{"compound": "ZrAs2", "space_group": "Pnma", "system": "+4.5% biaxial strain in the (100) plane", "method": "PBE", "longest distance from As to its first shell of neighbours [Å]": 3.160, "strain normal to the (100) plane [%]": -3.084}
{"compound": "AgBiPCl", "space_group": "#31", "system": "-0.75% uniaxial deformation along [100]", "method": "PBE0", "theoretical band gap [eV]": 1.59}
{"compound": "CrMnTe2", "space_group": "#51", "system": "Pmc2₁ symmetry before relaxation", "method": "PBE", "magnetic moment [μB/atom]": 1.93}
{"compound": "TiPdGe", "space_group": "P-62m", "method": "SevenNet-0 (machine-learned potential)", "volume [Å³/atom]": 16.0, "measured": "volume 15.52 Å³/atom (293 K, diffraction)"}
{"compound": "YSc2N3", "space_group": "#71", "system": "-0.5% uniaxial deformation along [100]", "method": "PBEsol", "remark": "without LO-TO splitting", "highest zone-center phonon [cm-1]": 553}
{"compound": "ScGa3N4", "space_group": "#187", "method": "GW (G₀W₀@PBE)", "theoretical smallest direct gap [eV]": 1.631}
{"compound": "TiCrI6", "space_group": "#146", "method": "rVV10", "volume [Å³/atom]": 34.9}
{"compound": "zinc-blende SiGe", "space_group": "F-43m", "system": "at 4 GPa", "method": "Tersoff (force field)", "volume [Å³/atom]": 20.4}